Calculated properties

We ran MACE-MPA-0 (machine-learned potential) on barium carbonate (space group #160) (+4.5% [0001] uniaxial strain) and found that its volume is 16.5 Å3/atom. Experimentally, unstrained BaCO3 (Pnma) has a volume of 15.23 Å³/atom (298 K, diffraction).
When VTa₂N₃ (space group #187) (in the unit cell of Ta₂NbN₃) is calculated with LDA, the electronic DOS in a window of about ±0.2 eV centered on the Fermi energy is 0.082 states/eV per atom.
We ran PBEsol on aluminum (space group #225) (15 GPa) and found that its bulk resistivity at room temperature is 1.4 μΩ cm. In the lab, Al (Fm-3m) at ambient pressure shows a resistivity of 2.67 μΩ cm (bulk).
We ran GW (G0W0@PBE) on zinc-blende ZnSe (space group F-43m) (-2.4% biaxial strain in the (001) plane, other dimensions held) and found that its calculated minimum direct band gap is 2.599 eV. Experimentally, unstrained ZnSe (F-43m) has a band gap of 2.7 eV (bulk).
We ran PET-OMAD-S (machine-learned potential) on LiAg (space group #141) (remark: without LO-TO splitting) and found that its top zone-centre optical mode is 362 cm-1.
When L12 MgAg₃ is calculated with RPBE, the volume is 18.6 Å3/atom. As measured, it has a volume of 17.34 Å³/atom (diffraction).
We ran WC on Mo₂TaTi (space group #225) and found that its electronic DOS in a window of about ±0.2 eV centered on the Fermi energy is 1.200 states/eV per atom and its Fermi velocity averaged over the Fermi surface is 4.894 10⁵ m/s.
We ran PBE on triniobium aluminide (space group #71) (in the unit cell of Mo₃Al) and found that its electronic DOS in a window of about ±0.2 eV centered on the Fermi energy is 0.992 states/eV per atom and its Fermi velocity averaged over the Fermi surface is 3.445 10⁵ m/s.
We ran PBEsol on Ru₂LaSi₂ (space group #69) and found that its electronic DOS in a window of about ±0.4 eV centered on the Fermi energy is 0.488 states/eV per atom, its modulus of rigidity (Hill average) is 78.68 GPa, its Young's modulus E in the Hill approximation is 198.4 GPa, its Poisson's ratio (Hill) is 0.261, its longitudinal sound velocity vl (polycrystalline) is 5.655 km s⁻¹ and its transverse sound velocity vt of the polycrystalline aggregate is 3.217 km s⁻¹.
When Si₃C₅ (space group #215) is calculated with GFN1-xTB (tight binding), the ΔH_mix from the Fd3̄m end members Si and C is 367.9 meV atom⁻¹.
We ran r2SCAN on γ-titanium aluminide and found that its electronic DOS in a window of about ±0.2 eV centered on the Fermi energy is 0.781 states/eV per atom, its Fermi velocity averaged over the Fermi surface is 4.149 10⁵ m/s, its intraband plasma frequency ωp (isotropic average) is 5.009 eV, its free-carrier plasma energy in the ab plane is 5.207 eV, its c-axis Drude plasma frequency is 4.588 eV and its direction-averaged resistivity scaling figure of merit (ρ0λ) is 9.123 10⁻¹⁶ Ω m².
We ran PBE on ZnO (space group F-43m) (-1.2% biaxial strain in the (001) plane) and found that its minimum optical phonon frequency ω_min at the Γ point (imaginary modes negative) is 364.4 cm-1.
We ran LAK on PtTi₃ (space group #223) and found that its electronic DOS in a window of about ±0.2 eV centered on the Fermi energy is 1.135 states/eV per atom.
We ran PBEsol on ordered YSc₀.₅In₀.₅N₂ (space group #99) and found that its calculated minimum direct band gap is 0.330 eV.
When ordered Sc₀.₅In₀.₂₅Al₀.₂₅N (space group #160) is calculated with PET-MAD-S 1.6 (machine-learned potential), the modulus of rigidity (Hill average) is 140.6 GPa, the Young's modulus E in the Hill approximation is 345.9 GPa, the C11 is 418.2 GPa, the C12 is 132.1 GPa, the C13 is 92.87 GPa and the C33 is 450.4 GPa.
We ran revTPSS on β-lithium antimonide (-1% [111] uniaxial strain) and found that its volume is 16.9 Å3/atom. In the lab, unstrained Li3Sb (Fm-3m) shows a volume of 17.64 Å³/atom (diffraction).
When CsCl-type PdMg (space group #221) (biaxial ε∥ = +2%, (001) plane) is calculated with EAM (force field), the volume is 17.9 Å3/atom. When unstrained PdMg (Pm-3m) is measured, the volume is 15.78 Å³/atom (diffraction).
When inverse perovskite Sr₃NSb (1 GPa) is calculated with HSE06@PBE, the calculated bandgap energy is 1.12 eV. Experiment gives Sr3NSb (Pm-3m) at ambient pressure a band gap of 1.15 eV (powder, diffuse reflectance).
We ran LDA on alpha-silver gallium oxide (space group #166) and found that its calculated minimum direct band gap is 1.870 eV. In experiments on AgGaO2 (β, cristobalite structure, Pna21), the band gap is 2.18 eV.
When Zr2HfCN2 (space group I4/mmm) (on the lattice of Ti2HfCN2) is calculated with LDA, the electronic DOS in a window of about ±0.2 eV centered on the Fermi energy is 0.231 states/eV per atom.
We ran PBEsol on ZnBeSeTe (space group #156) and found that its volume is 22.2 Å3/atom.
We ran WC on AuAl2 (space group Fm-3m) (on the lattice of AuIn2) and found that its electronic DOS in a window of about ±0.2 eV centered on the Fermi energy is 0.397 states/eV per atom and its Fermi velocity averaged over the Fermi surface is 9.823 10⁵ m/s.
When rock-salt strontium sulfide (space group #225) ([001]–[110] shear strain: +3%) is calculated with PBEsol on HSE06 bands+SOC, the spherically averaged electron mobility μn (300 K) is 55.84 cm²/Vs.
We ran revPBE on zinc telluride (space group #216) (remark: without LO-TO splitting) and found that its top zone-centre optical mode is 161 cm-1. Experiment gives it a highest zone-centre phonon of 177 cm⁻¹ (zinc blende, single crystal, 300 K, off-resonance Raman).